First-principles data

- Pt7Al3O6 (space group #156): r2SCAN, intrinsic part, bands filled at 300 K spin Hall conductivity in r2SCAN with the spin along its own flow 494 ħ/e S/cm, spin Hall conductivity in r2SCAN 325 ħ/e S/cm
- LiZr2N2Cl2 (space group R-3m): rev-vdW-DF2 theoretical band gap 0.00 eV
- SOF2 (space group Pca21): HSE06+D3 theoretical least direct gap 7.33 eV, density 2.05 g/cm³, energy above competing phases 5 meV/atom
- IrSiSe (space group #14), temperature: 300, grain: 20: DFT-r2SCAN lattice thermal conductivity in its best direction at 300 K by the Boltzmann equation in r2SCAN 27.27 W/(m K), mean lattice thermal conductivity with one isotope of each element at 300 K by the Boltzmann equation in r2SCAN 25.13 W/(m K), share of the heat-carrying phonons' scattering that is by four-phonon collisions at 300 K by the Boltzmann equation in r2SCAN 1.7 %, free path beyond which half of the heat is carried at 300 K by the Boltzmann equation in r2SCAN 161.8 nm, lattice thermal conductivity along a at 300 K by the Boltzmann equation in r2SCAN 21.73 W/(m K), lattice thermal conductivity along b at 300 K by the Boltzmann equation in r2SCAN 27.27 W/(m K)
- GaBP2 (space group #115): DFT-r2SCAN formation energy -0.27 eV per atom
- Y3N2S (space group #164): DFT-r2SCAN contrast of the reflectance between polarisations at 555 nm 16 points
- Mg2GeO4 (space group Fd-3m), temperature: 300: DFT-HSE06 lattice thermal conductivity along c at 300 K by the Boltzmann equation in HSE06 31.52 W/(m K)
- O1-nickel dioxide (space group #164): AMSET without the carriers' screening of phonons (r2SCAN's bands fitted to HSE06's, with spin-orbit coupling) share of polar phonons in the pure crystal's scattering of holes at 600 K 54 %, ratio of the best axis's peak power factor with holes at 600 K by AMSET to the worst axis's at that doping 1.0, peak power factor with holes at 600 K by AMSET along the best axis 34.1 μW/(cm K²), conductivity with 10¹⁹ holes per cm³ at 600 K by AMSET 11 S/cm, mobility with 10¹⁹ holes per cm³ at 600 K by AMSET 7 cm²/(V s)
- CuGaS2 (copper gallium sulfide) (space group #29): DFT-r2SCAN formation energy -0.71 eV per atom
- Ba2Te7O16 (space group C2), (20-1) surface: DFT-r2SCAN ionization potential 6.18 eV
- rhombohedral lithium niobate (space group #161): DD-r2SCANH with spin-orbit coupling excess of the least direct gap over the band gap by DD-r2SCANH 0.09 eV
- CoRu3Ga4 (space group #229), (110) surface: DFT-r2SCAN surface energy 1.77 J/m²
- Ba2HfTe2Se2 (space group #55), (201) surface: r2SCAN+rVV10 ionization potential 4.46 eV
- Al3SnGeSb3 (space group #160), temperature: 300, mass of: Ge, mass: 28.1: Boltzmann equation in r2SCAN+rVV10, with Ge's mass set to 28.1 share of the lattice thermal conductivity that is tunnelling between modes at 300 K by the Boltzmann equation in r2SCAN, with one element's mass changed 0.52 %, share of the heat-carrying phonons' scattering that is by four-phonon collisions at 300 K by the Boltzmann equation in r2SCAN, with one element's mass changed 21.4 %, free path beyond which half of the heat is carried at 300 K by the Boltzmann equation in r2SCAN, with one element's mass changed 341.1 nm, lattice thermal conductivity along a at 300 K by the Boltzmann equation in r2SCAN, with one element's mass changed 46.93 W/(m K), lattice thermal conductivity along b at 300 K by the Boltzmann equation in r2SCAN, with one element's mass changed 46.93 W/(m K), lattice thermal conductivity along c at 300 K by the Boltzmann equation in r2SCAN, with one element's mass changed 36.62 W/(m K)
- Ga2O2NCl5 (space group #2), (101) surface: r2SCAN+rVV10 surface energy 0.09 J/m²
- LiAlAs2 (space group Pca21), (012) surface: DFT-r2SCAN (remark: may be polar) surface energy 0.52 J/m²
- CsAlSn4Ge (space group #119), temperature: 300: Boltzmann equation in PET-MAD, on a structure that the potential relaxed and DFT didn't mean width of the phonons, as a share of their frequency, at 300 K by the Boltzmann equation in a learned potential 1.79 %, share of the lattice thermal conductivity that is tunnelling between modes at 300 K by the Boltzmann equation in a learned potential 2.34 %, share of the heat-carrying phonons' scattering that is by four-phonon collisions at 300 K by the Boltzmann equation in a learned potential 28.7 %, free path beyond which half of the heat is carried at 300 K by the Boltzmann equation in a learned potential 44.0 nm
- ZnBeTe2 (space group #122): DFT-r2SCAN volume 25.5 Å³ per atom
- Al3O3(PO4) (space group P31m): DFT-r2SCAN (remark: without LO-TO splitting) highest zone-center phonon frequency 1234 cm⁻¹
- MgBe2O3 (space group #44): DFT-r2SCAN shear modulus 98 GPa, Young's modulus 248 GPa
- YNbO3 (space group #29): r2SCAN+rVV10 theoretical band gap 1.67 eV
- Cu3Ta7O19 (space group C2), temperature: 300: r2SCAN+U lattice thermal conductivity along c at 300 K by the Boltzmann equation in r2SCAN+U 2.36 W/(m K)
- Cu8GeTeS5 (space group #31): DFT-r2SCAN formation energy -0.21 eV per atom
- ordered GeSe0.75S0.25 (space group #2): TASK theoretical band gap 1.51 eV [measured: GeSe0.75S0.25 (alloy, Pnma): band gap = 1.27 eV (nanostructure, diffuse reflectance)]
- Cu3PdO3 (space group #15): r2SCAN+U density 6.54 g/cm³, energy above competing phases 41 meV/atom
- GaCrF6 (space group #74): r2SCAN+U density 3.02 g/cm³, energy above competing phases 18 meV/atom
- MgSiTeO6 (space group #102): DFT-HSE06 theoretical least direct gap 3.61 eV, theoretical band gap with spin-orbit coupling 3.62 eV
- Mg6Pd3Sn (space group #65): DFT-r2SCAN bulk modulus 66 GPa
- La3Ga3Cr2O12 (space group #230), temperature: 600: r2SCAN+U share of the heat-carrying phonons' scattering that is by four-phonon collisions at 600 K by the Boltzmann equation in r2SCAN+U 5.0 %
- Y2Tc3Si (space group #194), spin-orbit: if heavy: anisotropic Eliashberg theory in r2SCAN superconducting temperature by anisotropic Eliashberg theory in r2SCAN, with any correction for spin-orbit coupling 1.6 K
- SrSeF (space group #12): r2SCAN+U bulk modulus 46 GPa
- CaGd2ThAs4 (space group #13): r2SCAN+rVV10 density 7.03 g/cm³, cohesive energy 5.35 eV/atom, states at Fermi level 0.008 per eV per atom